| Compound | Symmetry | System | Method | Result | experiment |
|---|---|---|---|---|---|
| magnesium fluoride (MgF2) | No. 60 | - | HSE06 | calculated least direct gap 9.66 eV | MgF2 (P42/mnm): band gap 12.0 eV |
| CsK6NaGe4Si4 | No. 14 | - | HSE06 | calculated least direct gap 1.60 eV; calculated band gap with spin-orbit coupling 1.57 eV | - |
| GeMoO5 | No. 2 | - | r²SCAN+rVV10 | calculated least direct gap 2.74 eV | - |
| ZnGe2(NH3)2(CH3)2SeS3 | No. 1 | - | HSE06 | calculated least direct gap 3.59 eV; density 1.68 g/cm³; energy above competing phases 17 meV/atom | - |
| Rb7InGe8Te12 | No. 146 | - | HSE06 | calculated least direct gap 1.59 eV; calculated band gap with spin-orbit coupling 1.44 eV | - |
| Al3NbO6 | P1 | - | r²SCAN | calculated least direct gap 2.28 eV | - |
| Li2Si2O5·10H2O | No. 5 | - | r²SCAN | calculated least direct gap 5.59 eV | - |
| SrSnN2 | No. 166 | - | HSE06 | calculated least direct gap 2.16 eV | - |
| Sb2F5 | Pnnm | - | r²SCAN+rVV10 | calculated least direct gap 2.50 eV | - |
| SrMgPF | R-3m | - | r²SCAN | calculated least direct gap 2.54 eV | - |
| Bi2Mg9Te6 | P-4m2 | - | r²SCAN+rVV10 | calculated least direct gap 1.46 eV | - |
| Cs3RbCr3GeBr6Cl6 | No. 166 | - | HSE06 | calculated least direct gap 1.62 eV | - |
| Tl2WO6 | No. 61 | - | r²SCAN | calculated least direct gap 1.19 eV | - |
| Cs4Al4Si19 | No. 161 | - | LAK | calculated least direct gap 1.34 eV; calculated band gap with spin-orbit coupling 1.27 eV | - |
| NaAgSn2F10·2H2O | P1 | - | HSE06 | calculated least direct gap 4.19 eV; calculated band gap with spin-orbit coupling 3.97 eV | - |
| Cs20P6TeCl14 | No. 147 | - | HSE06 | calculated least direct gap 1.40 eV | - |
| Mg6Ga2O9 | No. 166 | non-spin-polarized | r²SCAN | calculated least direct gap 1.88 eV | - |
| Li11TiP5 | No. 8 | - | r²SCAN | calculated least direct gap 1.12 eV | - |
| Cr2Ge3O10 | Cm | - | HSE06 | calculated least direct gap 1.61 eV | - |
| W7Se10S12 | P1 | - | HSE06 | calculated least direct gap 2.14 eV | - |
| Ag2Se | I4/m | - | r²SCAN | calculated least direct gap 1.73 eV | Ag2Se (P212121): band gap 0.2 eV (polycrystal) |
| brannerite-type MnV2O6 | C2/m | - | r²SCAN+U | calculated least direct gap 1.44 eV | smallest direct gap 1.44 eV (powder, diffuse reflectance) |
| FeV3S4Cl4 | No. 9 | - | HSE06 | calculated least direct gap 1.71 eV | - |
| Ba2MgIrO6 | No. 225 | - | HSE06 | calculated least direct gap 1.79 eV; density 7.44 g/cm³; energy above competing phases -54 meV/atom | - |